DFT results

SevenNet-0 (machine-learned potential) run on tetragonal Rb in I4/mmm (remark: doubtful: the result may have an error that comes from the set-up or the analysis) finished: mean atomic volume = 102.5 Å³/atom [measured: Rb (Im-3m): volume 88.70 Å³/atom (90 K, diffraction)]
DFT (PBEsol) run on CdAuSn in P63/mmc finished: mean atomic volume = 21.4 Å³/atom
PET-MAD-S 1.6 (machine-learned potential) run on zincblende CdS in F-43m finished: mean atomic volume = 25.4 Å³/atom [measured: volume 24.81 Å³/atom (diffraction)]
PET-OMAD-S (machine-learned potential) run on trigonal MgPb2S2Se in P-3m1 finished: mean atomic volume = 23.7 Å³/atom
PET-OMAD-S (machine-learned potential) run on rhombohedral Ca2N in R-3m, (0001) in-plane biaxial strain of -1.5% finished: mean atomic volume = 24.0 Å³/atom [measured: unstrained Ca2N (R-3m): volume 24.02 Å³/atom (298 K, diffraction)]
DFT-LDA run on D022-Ga3Ti, (001) in-plane biaxial strain of +1% finished: mean atomic volume = 15.0 Å³/atom [measured: unstrained Ga3Ti (I4/mmm): volume 15.75 Å³/atom (diffraction)]
SCAN run on cubic Rh3Ru in Pm-3m finished: mean atomic volume = 13.4 Å³/atom
AM05 run on tetragonal HfNbCN in P4/mmm finished: mean atomic volume = 11.1 Å³/atom